DFT results

revPBE run on HfMoC (P3m1) finished: near-Fermi-level density of states (DOS, window half-width ≈ 0.2 eV) = 0.640 states/eV per atom, mean Fermi speed = 2.067 10⁵ m/s
DFT-PBEsol run on stishovite (SiO2) (P4_2/mnm) finished: V/N = 8.0 Å³ per atom [measured: volume 7.75 Å³/atom (diffraction)]